| Formula | Space group | Case | Functional | Remark | Result | lab value |
|---|---|---|---|---|---|---|
| PdNi2InSb (palladium nickel indium antimonide) | P3m1, #156 | at 7.5 GPa | r²SCAN+rVV10 | - | electronic DOS in a window of about ±0.2 eV centered on the Fermi energy 0.473 states/eV per atom | - |
| HfSH2 | R3m, #160 | - | r²SCAN+SOC | - | calculated minimum direct band gap 0.681 eV | - |
| Fe3GaAl2 | P4/mmm | - | HSE03 | doubtful: it relaxed to a cell whose proportions differ from the given one's by over 8% | calculated band-gap energy 0.00 eV | - |
| intermetallic MoCu2 | R-3m, #166 | - | PET-MAD-S 1.6 (machine-learned potential) | without LO-TO splitting | highest optical phonon frequency at Γ 226 1/cm | - |
| intermetallic ScZn2 | Fd-3m, #227 | - | HSEsol | - | electronic DOS in a window of about ±0.4 eV centered on the Fermi energy 0.592 states/eV per atom | - |
| Pb3CdS4 (lead cadmium sulfide) | Pmmm, #47 | - | r²SCAN+rVV10+SOC | - | formation energy from the elements -0.63 eV atom⁻¹ | - |
| HfZr3B4 (hafnium zirconium boride) | Cm, #8 | - | PET-OMAD-S (machine-learned potential) | - | cell volume per atom 13.0 Å³/atom | - |
| LiMg2AlSe4 (lithium magnesium aluminum selenide) | I-4, #82 | - | DFT (PBEsol) | - | lowest zone-center optical phonon frequency (negative if imaginary) 73.75 1/cm; orientationally averaged electronic relative permittivity ε_r,∞ 4.942; directionally averaged long-wavelength refractive index 2.223; birefringence Δn (n_e − n_o) -0.006 | - |
| HgZn2CdSSe3 | Cm, #8 | - | Stillinger-Weber (force field) | - | B_0 64 GPa | - |
| BeZn3S4 | P-43m | - | DFT (PBEsol) | - | calculated band-gap energy 2.78 eV | - |
| Ga8P7As | R3m, #160 | - | hybrid DFT (HSE06) | - | calculated band-gap energy 2.02 eV | - |
| brookite TiO2 | Pbca | +6.75% shear strain between [100] and [001] | DFT (r2SCAN) | without LO-TO splitting | highest optical phonon frequency at Γ 866 1/cm | unstrained TiO2 (rutile, P42/mnm): highest zone-centre phonon = 826 cm⁻¹ (Raman) |